Simulation summary

hybrid DFT (HSE06) run on SrHfP2O8 (C2/m) finished: computed minimum direct band gap = 6.630 eV
rVV10 run on Ca₂TeI₂ (R3̄m), using the Sr₂TeI₂ cell parameters finished: computed minimum direct band gap = 2.938 eV
TASK run on w-boron nitride, +1.2% [112̄0] uniaxial strain finished: computed minimum direct band gap = 9.618 eV; vs experimental value: BN (hexagonal layered, P63/mmc): smallest direct gap = 6.36 eV (film, 300 K, photocurrent excitation spectroscopy)
r2SCAN0 run on Fe₂RuOsP₈ (C2/m), +1% [001] uniaxial strain finished: computed minimum direct band gap = 2.451 eV
rev-vdW-DF2 run on Li₃PTeSe₃ (Cm), (100) plane strained biaxially by +1.5%, remaining dimensions unchanged finished: computed minimum direct band gap = 1.617 eV
hybrid DFT (HSE06) run on CdCaNaAs (F4̄3m) (remark: doubtful: the k-points may have missed a band edge, or a crossing of bands) finished: computed minimum direct band gap = 0.212 eV
N12-SX run on Sn₄SeTe₃ (P4/mmm), using the Pb₄SeTe₃ cell parameters finished: computed minimum direct band gap = 0.153 eV
HSE12s run on Zn₅BeS₄Te₂ (P3m1) finished: computed minimum direct band gap = 1.358 eV
r2SCAN+D3(BJ) run on HgAgNaGeSSe₃ (P1), +2% equibiaxial strain in (010) finished: computed minimum direct band gap = 0.688 eV
PBEsol+D3(BJ) run on magnesium metasilicate post-perovskite (Cmcm), +2% [010] uniaxial strain finished: computed minimum direct band gap = 4.851 eV; vs experimental value: unstrained MgSiO3 (enstatite, Pbca): band gap = 8.8 eV (300 K, normal-incidence specular reflectance)
hybrid DFT (HSE06) run on YOH (R3̄m) finished: computed minimum direct band gap = 4.951 eV
r2SCAN0 run on Mg₂BaN₂ (P3̄m1), under 12 GPa pressure finished: computed minimum direct band gap = 3.075 eV
SG4 run on hcp argon, under 8 GPa pressure finished: computed minimum direct band gap = 9.471 eV; vs experimental value: Ar (fcc, Fm-3m) at ambient pressure: band gap = 14.15 eV
WC run on SrGeN₂ (I4̄2d) finished: computed minimum direct band gap = 2.475 eV
hybrid DFT (HSE06) run on V₂LuLaO₈ (I4̄m2), +1% equibiaxial strain in (001) finished: computed minimum direct band gap = 4.654 eV, strain energy = 1.801 meV per atom, mean in-plane stress σ_∥ (positive = tensile) = 2.018 GPa
r2SCAN0 run on CsAgS (P4/nmm) finished: computed minimum direct band gap = 2.937 eV